[DFT (LDA)] BaSnO2 in P4mm (remark: without LO-TO splitting): maximum zone-center phonon frequency (no LO-TO splitting) = 335 1/cm
[CHGNet 0.3.0 (machine-learned potential)] 4H-Ba₀.₅Sr₀.₅MnO₃, biaxially strained by +2% in the (0001) plane (remark: not the ground state): strain energy = 5.306 meV atom⁻¹, average in-plane normal stress (+ tensile, − compressive) = 3.271 GPa
[LAK] SnNi₂ in P6₃/mmc: atomic volume = 14.3 Å3/atom
[PBE+D3(BJ)] GeSSe in P2₁/m: DOS within ~0.2 eV of E_F = 0.122 states/eV per atom, shear modulus (VRH average) = 23.13 GPa, Hill-averaged Young's modulus = 57.96 GPa, Hill-averaged Poisson ratio = 0.253
[DFT-PBEsol] vacancy-ordered double perovskite HfCs₂I₆, biaxially strained by +2% in the (110) plane (remark: without LO-TO splitting): maximum zone-center phonon frequency (no LO-TO splitting) = 152 1/cm
[DFT-PBEsol] fluorite CdF₂, biaxially strained by -3.6% in the (001) plane: volumetric mass density = 6.683 g/cm^3, avg. NN distance r_NN = 2.300 Å, smallest first-neighbour distance of cadmium = 2.300 Å, longest Cd–neighbour distance in the first coordination sphere = 2.300 Å, perpendicular strain ε_⊥ along the (001) normal = 3.082 % [observed: unstrained CdF2 (Fm-3m): density = 6.33 g/cm³ (298 K)]
[DFT-HSE06] Ruddlesden-Popper PbBa₂O₄: calculated electronic band gap = 2.33 eV [observed: optical gap = 1.45 eV (from a Tauc plot, at an unstated temperature, by diffuse reflectance, on a powder)]
[DFT-PBE] AlSc₆YN₈ in Pmm2: lattice constant a = 3.187 Å, lattice parameter b = 4.562 Å, c-axis length = 12.78 Å, volumetric mass density = 4.447 g/cm^3, avg. NN distance r_NN = 2.225 Å, smallest first-neighbour distance of yttrium = 2.281 Å
[TPSS] Al3P2As in P3m1, -1% uniaxial strain along [0001]: atomic volume = 21.4 Å3/atom
[PW91] AgMo in Cmmm, biaxially strained by -1.2% in the (010) plane (remark: doubtful: it relaxed to a cell whose proportions differ from the given one's by over 8%): atomic volume = 16.3 Å3/atom
[MACE-MPA-0 (machine-learned potential)] VTiHf₂N₄ in Cmmm, (001) biaxial strain, ε_∥ = +2%, ε_⊥ = 0: strain energy = 14.68 meV atom⁻¹, average in-plane normal stress (+ tensile, − compressive) = 10.56 GPa
[DFT-PBE] Al₂NP in P3m1, biaxially strained by -4.5% in the (0001) plane: perpendicular strain ε_⊥ along the (0001) normal = 2.422 %